{"compound": "CdHg2Zn2Se5", "space_group": "Imm2", "method": "HSE06 hybrid DFT", "theoretical band gap [eV]": 0.87}
{"compound": "In4AlSb3P2", "space_group": "Cm", "system": "(001) plane strained biaxially by +1%, remaining dimensions unchanged", "method": "TASK", "theoretical band gap [eV]": 0.87}
{"compound": "ZnGeO3 (zinc metagermanate)", "space_group": "Amm2", "method": "mBJ", "theoretical band gap [eV]": 3.52}
{"compound": "Cs2AgAs", "space_group": "Cmcm", "method": "DD-RSH-CAM", "theoretical band gap [eV]": 2.04}
{"compound": "BaPbCdO2Br2", "space_group": "Cm", "method": "HSE06 hybrid DFT", "theoretical band gap [eV]": 3.79}
{"compound": "MgLaCoAl2", "space_group": "P4/mmm", "method": "r2SCAN meta-GGA", "theoretical band gap [eV]": 0.00}
{"compound": "K2NaLiSSe", "space_group": "Pmm2", "system": "+1% biaxial strain in the (100) plane, other dimensions held", "method": "WC", "theoretical band gap [eV]": 2.43}
{"compound": "AgMgBi", "space_group": "F-43m", "system": "at p = 3 GPa", "method": "HSE06 hybrid DFT", "theoretical band gap [eV]": 0.00}
{"compound": "Ti2SnS5Se", "space_group": "P3m1", "system": "on the lattice of Hf2SnS5Se", "method": "r2SCAN meta-GGA", "theoretical band gap [eV]": 0.26}
{"compound": "ZnCd2Al2S6", "space_group": "P1", "system": "at the lattice parameters of ZnCd2Al2Se6", "method": "HISS", "theoretical band gap [eV]": 3.27}
{"compound": "Hf2RhAu3", "space_group": "P4mm", "system": "+1% [110] uniaxial strain", "method": "HISS", "theoretical band gap [eV]": 0.00}
{"compound": "In5PAs3Sb", "space_group": "R3m", "method": "LAK", "theoretical band gap [eV]": 0.00}
{"compound": "Mo2Si3C5", "space_group": "R3m", "system": "-1.5% [0001] uniaxial strain, lateral dimensions fixed", "method": "r2SCAN+D3(BJ)+SOC", "theoretical band gap [eV]": 0.00}
{"compound": "Ni2Ge (dinickel germanide)", "space_group": "P63/mmc", "system": "biaxially strained by +1% in the (0001) plane", "method": "HSE06 hybrid DFT", "theoretical band gap [eV]": 0.00}
{"compound": "LaIr2B2N", "space_group": "I4/mmm", "system": "+0.8% [001] uniaxial strain", "method": "HSE06 hybrid DFT", "theoretical band gap [eV]": 0.00}
{"compound": "SrMg5As4", "space_group": "P-3m1", "method": "vdW-DF", "theoretical band gap [eV]": 1.11}
{"compound": "NaCuHgSnSe4", "space_group": "I-4", "system": "-1.2% biaxial strain in the (110) plane", "method": "r2SCAN meta-GGA", "theoretical band gap [eV]": 0.24}
{"compound": "Ag3CuIn2", "space_group": "Pm", "system": "+0.75% shear strain between [001] and [010]", "method": "DFT (PBEsol)", "theoretical band gap [eV]": 0.00}
{"compound": "Mg2SeTe", "space_group": "R3m", "method": "HSE12", "theoretical band gap [eV]": 2.88}
{"compound": "NaLi2BrI2", "space_group": "I4/mmm", "system": "at p = 2 GPa", "method": "DD-r2SCANH", "theoretical band gap [eV]": 6.66}
{"compound": "ZrSn3S6Se2", "space_group": "C2/m", "method": "HSE06 hybrid DFT", "theoretical band gap [eV]": 1.14}
{"compound": "MgSiN2 (magnesium silicon nitride)", "space_group": "R3m", "system": "at the lattice parameters of MgGeN2", "method": "r2SCANh", "theoretical band gap [eV]": 2.25, "expt.": "unstrained MgSiN2 (wurtzite-type superstructure, orthorhombic, Pna21): band gap = 5.6 eV (powder, X-ray absorption and emission spectroscopy)"}
{"compound": "Y2ZrP3", "space_group": "Fmmm", "method": "DFT-LDA", "theoretical band gap [eV]": 0.00}
{"compound": "Ta3W2Co", "space_group": "P4/mmm", "method": "r2SCAN+rVV10", "theoretical band gap [eV]": 0.00}
{"compound": "CsKLi2S2", "space_group": "P4mm", "method": "DFT (PBEsol)", "theoretical band gap [eV]": 2.67}
{"compound": "BaSrNb2O6", "space_group": "Fm-3m", "method": "HSE06 hybrid DFT", "theoretical band gap [eV]": 0.00}
{"compound": "ScGaAl2N4", "space_group": "Cm", "method": "LC-ωPBE", "theoretical band gap [eV]": 9.80}
{"compound": "HfBe2", "space_group": "P6/mmm", "method": "HISS", "theoretical band gap [eV]": 0.00}
{"compound": "CaHfZrIr2", "space_group": "I-4m2", "method": "HSE12s", "theoretical band gap [eV]": 0.00}
{"compound": "HfPtS2Se2", "space_group": "P3m1", "method": "GW (G₀W₀@r2SCAN)", "theoretical band gap [eV]": 1.23}
{"compound": "ZnSnO3 (zinc tin trioxide)", "space_group": "Amm2", "method": "PBE0+SOC", "theoretical band gap [eV]": 2.94, "expt.": "ZnSnO3 (phase not stated): band gap = 3.5 eV (1e+20 carriers per cm³)"}
{"compound": "Hf3NbPd8", "space_group": "Immm", "method": "DFT (PBEsol)", "theoretical band gap [eV]": 0.00}